Calculated properties

## Rb2KHg2Cl7 in I4/mmm
r²SCAN+rVV10 results
computed energy band gap: 0.95 eV

## ScLaTe3 in Pnma
HSE06 results
computed energy band gap: 0.19 eV

## MnSe2O5 in Pbcn
HSE06 results
computed energy band gap: 3.56 eV

## PdCs2I6 in I4/mmm
r²SCAN+rVV10 results
computed energy band gap: 0.45 eV

## SnIn2Lu in P4/mmm
r2SCAN results
computed energy band gap: 0.00 eV

## In5Co2Zr2Sc2 in P2/m
r2SCAN results
computed energy band gap: 0.00 eV

## Y4SiTeSe2 in P2/m
HSE06 results
computed energy band gap: 0.00 eV

## Co7B3 in P6_3mc
r2SCAN results
computed energy band gap: 0.00 eV

## Pt3Hf2Mg in Imma
r2SCAN results
computed energy band gap: 0.00 eV

## CoZnAgF6 in Cc
HSE06 results
computed energy band gap: 1.86 eV

## strontium diiodide in Pnma
HSE06 results
computed energy band gap: 4.70 eV

## LaRu2Si2N in I4/mmm
HSE06 results
computed energy band gap: 0.00 eV

## defect chalcopyrite cadmium indium telluride
GW (G0W0@r²SCAN) results
computed energy band gap: 1.87 eV
experiment: band gap 1.2 eV (295 K, photocurrent spectroscopy)

## Ni2SrP in R-3m
r2SCAN results
computed energy band gap: 0.00 eV

## C9H10N2O in P-1
HSE06 results
computed energy band gap: 3.81 eV

## IrCo3 in Cmmm
r2SCAN results
computed energy band gap: 0.00 eV

## Sr2SeO5 in I4mm
HSE06 results
computed energy band gap: 3.82 eV

## Rh2PdGa2 in P4/mbm
r2SCAN results
computed energy band gap: 0.00 eV

## HgCuBa2TlO5 in I4mm
r2SCAN results
computed energy band gap: 0.00 eV

## AuCuPdMn in I-4m2
r2SCAN results
computed energy band gap: 0.00 eV

## Ruddlesden-Popper Mn2K3F7
HSE06 results
computed energy band gap: 4.98 eV

## AcFrF4 in P4/mmm
HSE06 results
computed energy band gap: 7.37 eV

## MoTaO5 in C2/c
HSE06 results
computed energy band gap: 1.51 eV

## PbSrS2 in P4/mmm
HSE06 results
computed energy band gap: 1.34 eV